[r²SCAN+U] Ba2NiSbO6 (Fm-3m): average volume per atom = 13.3 A^3/atom
[r2SCAN] PaF4 (P-421c): average volume per atom = 13.8 A^3/atom
[r2SCAN] Sc2MnRh5B2 (P4/mbm): average volume per atom = 13.3 A^3/atom; vs measured: volume = 13.43 Å³/atom (diffraction)
[r2SCAN] ScAmSe3 (Cmcm): average volume per atom = 24.5 A^3/atom
[r2SCAN] BaZn2In2 (I4/mmm): average volume per atom = 25.9 A^3/atom
[r²SCAN+rVV10] Rb2Ag2NpSe4 (C2/m): average volume per atom = 27.7 A^3/atom
[r2SCAN] Sc3Fe7B2 (R-3m): average volume per atom = 12.7 A^3/atom
[r²SCAN+U+rVV10] Fr2MnCl5 (I4mm): average volume per atom = 34.2 A^3/atom
[r2SCAN] Sc6GeSe3S2 (C2/m): average volume per atom = 19.6 A^3/atom
[r2SCAN] Ca2(OH)2BrCl (P3m1): average volume per atom = 16.6 A^3/atom
[r2SCAN] NbCuGa (I4/mmm): average volume per atom = 14.8 A^3/atom
[r2SCAN] Zr3NbAl2C2 (P3m1): average volume per atom = 16.6 A^3/atom
[r2SCAN] SrCoZn (Imma): average volume per atom = 19.9 A^3/atom
[r2SCAN] Nb5Mo4 (I4/mmm): average volume per atom = 16.8 A^3/atom
[r²SCAN+rVV10] K6WP4 (P63mc): average volume per atom = 31.0 A^3/atom
[r2SCAN] Y2Fe15Co2 (R-3m): average volume per atom = 13.7 A^3/atom
[r2SCAN] LaVS3 (Pnma): average volume per atom = 19.9 A^3/atom
[r2SCAN] NaSr2LaTi4O12 (P-42m): average volume per atom = 11.7 A^3/atom
[r²SCAN+U] MnTiGeO6 (P42nm): average volume per atom = 9.7 A^3/atom
[r2SCAN] MnNi5Al4 (P4/mmm): average volume per atom = 11.9 A^3/atom
[r2SCAN] Sc4IrPt5 (C2/m): average volume per atom = 16.9 A^3/atom
[r²SCAN+rVV10] In4SbS8 (Cm): average volume per atom = 25.1 A^3/atom
[r²SCAN+rVV10] ordered Hg0.5Cd0.5Br (R-3m): average volume per atom = 30.8 A^3/atom
[r²SCAN+U] K2FePuO6 (Fm-3m): average volume per atom = 13.1 A^3/atom